Simulation summary

Experimentally, GaN (hexagonal, P63mc) at ambient pressure has a band gap of 3.45 eV. We ran WC on gallium(III) nitride [P6_3/mmc] (at a pressure of 1.5 GPa) and found that its computed minimum direct band gap is 1.814 eV.
Experiment gives Cd0.5Zn0.5S0.5Se0.5 (wurtzite, P63mc) a band gap of 2.45 eV (film, 300 K, optical transmission). We ran DFT (PBEsol) on CdSSeZn [Pmm2] (uniaxial strain ε = +1.2% along [010]) and found that its computed minimum direct band gap is 0.873 eV.
When unstrained MoTe2 (P63/mmc) is measured, the smallest direct gap is 1.06 eV (spectroscopic ellipsometry). We ran vdW-DF-cx on 2H-molybdenum ditelluride [P6_3/mmc] (uniaxial strain ε = -2% along [11-20]) and found that its computed minimum direct band gap is 1.049 eV.
When montroydite (mercury(II) oxide) (sheared by +0.75% between the [001] and [100] axes) is calculated with PBE+D3(BJ), the computed minimum direct band gap is 1.479 eV.
We ran PW91 on Ba2I2O [Ibam] and found that its computed minimum direct band gap is 3.041 eV.
We ran GW (G₀W₀@PBEsol) on Al3InN4 [P3m1] and found that its computed minimum direct band gap is 2.462 eV.
When CaO6PbSn2 [I-42m] is calculated with DFT (PBE), the computed minimum direct band gap is 1.839 eV.
We ran GW (G₀W₀@PBE) on Mo3S5Se3W [Pm] (uniaxial strain ε = +3% along [010]) and found that its computed minimum direct band gap is 1.608 eV.
In the lab, CsCl (Pm-3m) shows a band gap of 8.3 eV. We ran HSE06@PBE on alpha-cesium chloride [Pm-3m] and found that its computed minimum direct band gap is 6.493 eV.
Experiment gives TlBiS2 (R-3m) at ambient pressure a band gap of 0.4 eV. We ran HSE06@PBE on TlBiS2 [R-3m] (at 0.5 GPa) and found that its computed minimum direct band gap is 0.834 eV.
We ran r2SCAN+D4 on K5Cl4Br [R-3m] and found that its computed minimum direct band gap is 5.321 eV.
When a two-dimensional structure of Bi2SeTe2 (at the lattice parameters of Bi2Te2S) is calculated with WC, the computed minimum direct band gap is 1.185 eV.